First-principles data

## Ti2CN [P3m1, trigonal]
GFN1-xTB (tight binding) results
atomic volume: 9.5 A^3/atom

## SiGe [P63/mmc]
LDA results
electronic density of states near the Fermi level (within about 0.2 eV): 0.356 states/eV per atom
isotropic shear modulus μ (Hill approximation): 32.41 GPa
VRH Young's modulus: 86.22 GPa
energy difference ΔE with respect to the Imm2 phase: 337.2 meV/atom

## In3GaPSb3 [Pmm2, orthorhombic]
PET-MAD-S 1.6 (machine-learned potential) results
θ_D^el: 222.3 K

## ordered In0.5Al0.5Sb [P-4m2, tetragonal], on the lattice of GaAlSb2
GGA-PBE results
stiffness matrix element C33: 84.17 GPa
stiffness matrix element C44: 31.52 GPa
VRH Poisson's ratio: 0.336
polycrystalline longitudinal sound velocity: 4.277 km s⁻¹
polycrystalline transverse sound velocity: 2.123 km s⁻¹
θ_D^el: 228.4 K

## PtNiSn2 [P-3m1]
PET-OMat-S (machine-learned potential) results
atomic volume: 19.1 A^3/atom

## PtNiCu6 [P4/mmm], +1.5% biaxial strain in the (001) plane
PET-OMat-S (machine-learned potential) results
E_strain: 1.915 meV/atom
mean in-plane stress (negative in compression): 1.603 GPa

## Sn [Pm-3m]
GGA-PBEsol results
stiffness matrix element C44: 4.11 GPa

## rhombohedral Bi2Se3 [R-3m, rhombohedral]
PET-OMat-S+D3(BJ) (machine-learned potential) results
remark: without LO-TO splitting
highest-frequency Γ mode without LO–TO splitting: 178 1/cm
experimental value: highest zone-centre phonon 173 cm⁻¹ (Raman)

## SrBaTi2O6 [P4/mmm, tetragonal]
GGA-PBE results
atomic volume: 12.7 A^3/atom

## PbZrO3 [P4mm, tetragonal], +1% biaxial strain in the (001) plane
GGA-PBEsol results
m_h* (harmonic average over directions): 0.584 mₑ
E_strain: 1.802 meV/atom
mean in-plane stress (negative in compression): 2.227 GPa

## KBiHf2O6 [Amm2], at 8 GPa
GGA-PBE results
theoretical E_g: 3.72 eV

## Ge2Sc2Se5 [P-3m1, trigonal]
rev-vdW-DF2 results
E_form: -1.03 eV atom⁻¹